First-principles data

Crystal & Space group & Method & Volume [Å³/atom] & observed \\
\hline
MoNbZrS$_5$ & P1 & r2SCAN+rVV10 & 18.8 & - \\
Sc$_3$NiO$_6$ & R$\bar{3}$ & r2SCAN+U & 11.2 & - \\
TaCrScO$_7$ & P$\bar{1}$ & r2SCAN+rVV10 & 12.8 & - \\
Ru$_5$Mg & Pm & r²SCAN & 14.8 & - \\
CuSi & P6$_3$/mmc & r²SCAN & 13.8 & - \\
La2FeNi9 & Immm & r²SCAN & 14.2 & - \\
IrY$_2$O$_5$ & P2$_1$2$_1$2$_1$ & r²SCAN & 12.5 & - \\
ordered Hf$_{0.5}$Ti$_{0.5}$N & R$\bar{3}$m & r²SCAN & 10.6 & - \\
Co$_2$MnMo & Fm$\bar{3}$m & r²SCAN & 12.7 & - \\
Sn$_2$Hf & P4/mmm & r²SCAN & 24.0 & - \\
full-Heusler MnFe$_2$Si & - & r²SCAN & 10.8 & volume = 10.92 Å³/atom (diffraction) \\
Mg$_3$Cu$_2$O$_5$ & C2/m & r2SCAN+U & 9.6 & - \\